Simulation summary

At the PBEsol level, Ag1 Co1 Pt1 Ru1 (space group Pmmm) (under 4.5 GPa) shows a longest Ru–X distance (X = first-shell neighbor) of 2.717 angstrom and a relative volume variation of -2.242 %.
According to GFN1-xTB (tight binding), Al1 As3 B5 N3 (space group C2) has a hole effective mass (harmonic mean over directions) of 0.939 m₀.
As measured, unstrained TbAs (Fm-3m) has a volume of 24.73 Å³/atom (diffraction). According to r²SCAN, TbAs (space group Fm-3m) (+1% uniaxial strain along [110]) has a volume per atom of 25 A^3/atom.
Experimentally, Au1 Li2 Sn1 (F-43m) has a volume of 16.68 Å³/atom (diffraction). At the LDA level, Au1 Li2 Sn1 (space group F-43m) shows a volume per atom of 16 A^3/atom.
At the r²SCAN level, As2 C1 Ca2 Sc2 (space group P-6m2) (remark: without LO-TO splitting) shows a highest Γ-point phonon frequency of 388 cm^-1.
Measurements on Co2 O4 Si1 (Pnma) find a volume of 10.56 Å³/atom (diffraction). At the PBE level, Co2 O4 Si1 (space group Fd-3m) shows a volume per atom of 10 A^3/atom.
According to PBE+D3(BJ), As1 P1 Te4 Zr5 (space group R3m) (biaxially strained by -1% in the (0001) plane) has an out-of-plane strain ε$_⊥$ for the (0001) orientation of 0.889 %.
According to r²SCAN, Si3GeGa2 (space group F222) has an E$_{form}$ of 0.3 eV/atom.
Experimentally, YS (Fm-3m) at ambient pressure has a volume of 20.65 Å³/atom (diffraction). At the WC level, rock salt YS (under 6 GPa) shows a volume per atom of 19 A^3/atom.
At the PBE level, Ge3 Si2 Sn1 (space group I-4m2) (biaxially strained by +1.5% in the (001) plane) shows a volume per atom of 25 A^3/atom.
According to MS2, Ge1 Si1 (space group R-3m) (remark: doubtful: it includes the strain energy of another functional's geometry) has an E$_{form}$ of 0.0 eV/atom.
At the vdW-DF-cx level, Fe2 Ni3 Pd1 Pt2 (space group Pmm2) (remark: doubtful: it includes the strain energy of another functional's geometry) shows an E$_{form}$ of -0.1 eV/atom.
At the r²SCAN level, Bi1 Nb1 O6 Pb2 (space group Amm2) (constrained to the Ba$_2$BiNbO$_6$ lattice) shows a hole effective mass (harmonic mean over directions) of 0.609 m₀.
At the PBE level, orthorhombic MgGeN$_2$ (biaxially strained by -0.75% in the (001) plane) shows a frequency of the lowest Γ-point optical mode (negative values denote imaginary frequencies) of 157.2 cm^-1, a ⟨ε$_∞$⟩ of 4.997 and an orientationally averaged refractive index in the long-wavelength limit of 2.235.
At the PBE level, Co1 Ni1 Ru2 Si8 (space group C2/m) shows a lattice parameter a of 14.07 angstrom, a b-axis length of 3.845 angstrom, a unit-cell edge length c of 6.358 angstrom, a ρ of 5.348 g/cm³, an average distance from each atom to its closest neighbor of 2.335 angstrom and a conventional unit-cell parameter β of 100.7 °.
According to PBEsol, As2 Sr1 V1 (space group I4/mmm) has a ρ of 5.734 g/cm³, an average distance from each atom to its closest neighbor of 2.705 angstrom, a lattice parameter a of 3.803 angstrom, a unit-cell edge length c of 23.10 angstrom and an average distance from the As site to the atoms in its nearest-neighbour shell of 2.803 angstrom.
At the PBEsol level, H6 In1 K1 Zn1 (space group P-6m2) shows an E$_{form}$ of 0.2 eV/atom.
At the PBE0@PBE level, Mo1 S1 Se3 W1 (space group P3m1) shows a theoretical direct band gap of 2.779 eV.
At the TPSS level, Al5InAsSb5 (space group Cm) (remark: doubtful) shows a hole effective mass (harmonic mean over directions) of 0.171 m₀.
According to PBE, Hf1 S4 Sn1 (space group Cmmm) (biaxially strained by -2% in the (001) plane) has a volume per atom of 23 A^3/atom.
According to MACE-MPA-0 (machine-learned potential), AgCu4 (space group C2/m) (-1% biaxial strain in the (100) plane) has an E$_{strain}$ of 1.077 meV/atom and an average in-plane normal stress (+ tensile, − compressive) of -1.341 GPa.
According to PBE, I1 Li1 O4 (space group I4$_1$/a) (remark: without LO-TO splitting) has a highest Γ-point phonon frequency of 808 cm^-1.
According to PBEsol, Cu1 Ga2 Li1 S4 (space group C2) has a lattice parameter a of 7.602 angstrom, a unit-cell edge length c of 5.376 angstrom, a ρ of 3.723 g/cm³ and an average distance from each atom to its closest neighbor of 2.294 angstrom.
According to LDA, TiGe (space group F-43m) has a total energy with respect to the P63/mmc structure of 656.2 meV/atom.